DFT results

Crystal, Space group, System, observed, Theory, Remark, Result
TiNiGe, P-6m2, -, "TiNiGe (NiTiSi type, Pnma): density = 7.11 g/cm³ (293 K, X-ray density, X-ray diffraction)", r²SCAN, -, crystal density 7.260 g/cm3; nearest-neighbor distance averaged over all atoms 2.469 Å; length of lattice vector a 4.036 Å; c-axis lattice parameter 2.906 Å; Ni-site bond length averaged over the 3 nearest neighbours 2.330 Å
NiIn2, Fm-3m, -, -, r2SCAN+rVV10, -, average volume per atom 19.2 A^3/atom
TlHBr, Immm, -, -, GAM, -, ΔH_f -0.68 eV per atom
HfZrGe2O8, Cmmm, -, -, PBEsol, -, transverse acoustic velocity v_T in polycrystalline form 4.038 km/s; θ_D from the mean sound velocity 601.7 K
GeAs4STe6, P-3m1, -, -, BEEF-vdW, -, average volume per atom 28.5 A^3/atom
Zr3VCN, Imm2, -, -, PBEsol+DMFT, -, calculated bandgap energy 0.00 eV
B7N5P2, I-4m2, -, -, LDA, doubtful, direction-averaged hole mass m_h (harmonic mean) 0.437 m₀
Rb2SrSnS4, I-42m, cell parameters taken from K2SrSnS4, -, r²SCAN, -, calculated bandgap energy 2.91 eV
In2NAs, P3m1, -, -, r²SCAN, -, minimum optical phonon frequency ω_min at the Γ point (imaginary modes negative) 26.04 cm-1
ZnGa2SiN4, I-42m, -, -, PBEsol0, -, calculated bandgap energy 4.61 eV
La2FeZnO6, R-3, at 15 GPa, -, CHGNet 0.3.0 (machine-learned potential), -, average volume per atom 11.3 A^3/atom
Cu3Au-type MnNi3, -, +1.6% equibiaxial strain in (001), -, HSE12s, doubtful, minimum optical phonon frequency ω_min at the Γ point (imaginary modes negative) 177.4 cm-1
KGaSiS4, I-4, -, -, r²SCAN, -, "minimum optical phonon frequency ω_min at the Γ point (imaginary modes negative) 79.86 cm-1; orientationally averaged electronic relative permittivity ε_r,∞ 4.331; direction-averaged n(0) 2.081; n_e − n_o -0.056"
In2AlGaP2Sb2, Pm, -, -, revTPSS, -, ΔH_f -0.12 eV per atom
NbIrCoAl, F-43m, -, -, r²SCAN, -, minimum optical phonon frequency ω_min at the Γ point (imaginary modes negative) 175.3 cm-1
Al6As5Sb, P3m1, -3% biaxial strain in the (0001) plane, -, PBEsol, -, average volume per atom 22.9 A^3/atom
CoGe2Al6, P-62m, -, -, PBEsol, without LO-TO splitting, ω_max(Γ) 345 cm-1
Ga2Al5As2Sb5, R3m, under uniaxial strain of +1.2% in the [0001] direction, -, PBEsol, -, minimum optical phonon frequency ω_min at the Γ point (imaginary modes negative) 28.79 cm-1
Hf2TaVS4Se4, C2/m, -, -, LDA, -, mean density of states in a window of roughly ±0.4 eV centred on E_F 0.439 states/eV per atom; near-E_F spin polarization 46.79 %; maximum atom-resolved spin moment 1.443 Bohr magnetons
AgIrCuAl3, P2/m, -, -, HSE06, doubtful: it includes the strain energy of another functional's geometry, ΔH_f -0.34 eV per atom
TiAg3, P63/mmc, "(0001) plane strained biaxially by +2%, remaining dimensions unchanged", -, HSE06, doubtful, energy difference ΔE with respect to the unstrained lattice 9.171 meV/atom; mean in-plane stress (negative in compression) 3.919 GPa
TlIn3F4, I4mm, -, -, r2SCAN+rVV10, doubtful: the cell and its end members may not have kept one structure, ΔH_mix relative to TlF (P4/nmm) and InF (P4/nmm) -9.534 meV/atom
Hf2As, I4/mmm, -, -, r2SCAN+SOC, -, average volume per atom 19.4 A^3/atom
CdZn6S7, R3m, -, -, LDA, -, "calculated direct gap E_g,dir 1.580 eV"
ZnGaAsS, R3m, -, -, HISS, -, "calculated direct gap E_g,dir 2.399 eV"
Pt, Fm-3m, +1.5% equibiaxial strain in (111), unstrained Pt (Fm-3m): volume = 15.08 Å³/atom (diffraction), optB86b-vdW, -, average volume per atom 15.6 A^3/atom
ScZn2Sb, I4/mmm, on the lattice of ScAu2Sb, -, LDA, -, mean density of states in a window of roughly ±0.2 eV centred on E_F 0.686 states/eV per atom; mean Fermi velocity ⟨v_F⟩ 5.386 10⁵ m/s
In3AlN2P2, Cm, -, -, HSEsol+SOC, -, calculated bandgap energy 0.26 eV
CuInSn, R-3m, -, -, PET-MAD-S 1.6 (machine-learned potential), -, bulk modulus B_0 63 GPa
InSb, Cmcm, "+3.6% biaxial strain in the (010) plane, other dimensions held", -, SevenNet-0 (machine-learned potential), doubtful, energy difference ΔE with respect to the unstrained lattice 16.57 meV/atom; mean in-plane stress (negative in compression) 2.241 GPa
HgO, P3221, "uniaxial strain ∥ [0001]: +2.4%, transverse dimensions constant", unstrained HgO (Pnma): band gap = 2.2 eV (at an unstated temperature), HSE06+D3, doubtful: two programs disagree under rVV10, calculated bandgap energy 2.75 eV
NiPd5Ag2, P2/m, -, -, r²SCAN, -, Ni-site bond length averaged over the 12 nearest neighbours 2.723 Å